When AgP3O8 [C2/m] is calculated with r²SCAN (remark: has imaginary modes; without LO-TO splitting), the highest zone-center phonon frequency is 1297 cm⁻¹.
Experimentally, CsGeBr3 (R3m) has a highest zone-centre phonon of 160 cm⁻¹ (powder, unpolarised Raman). When rhombohedral CsGeBr3 is calculated with r²SCAN+rVV10 (remark: without LO-TO splitting), the highest zone-center phonon frequency is 160 cm⁻¹.
We ran r²SCAN+U on the barium zinc manganese fluoride BaZnMnF6 [P312] (remark: has imaginary modes; without LO-TO splitting) and found that its highest zone-center phonon frequency is 428 cm⁻¹.
We ran r²SCAN on the manganese titanium selenide Mn2TiSe4 [Cm] (remark: without LO-TO splitting) and found that its highest zone-center phonon frequency is 277 cm⁻¹.
When the calcium nickel silicide CaNiSi2 [Cmcm] is calculated with r²SCAN (remark: without LO-TO splitting), the highest zone-center phonon frequency is 428 cm⁻¹.
When the cesium platinum hydride Cs3PtH5 [P4/mbm] is calculated with r²SCAN (remark: without LO-TO splitting), the highest zone-center phonon frequency is 2079 cm⁻¹.
When SrCaFe(PO4)2 [P-1] is calculated with r²SCAN+U (remark: without LO-TO splitting), the highest zone-center phonon frequency is 1138 cm⁻¹.
We ran r²SCAN on InGaSnO5 [P2/m] (remark: without LO-TO splitting) and found that its highest zone-center phonon frequency is 771 cm⁻¹.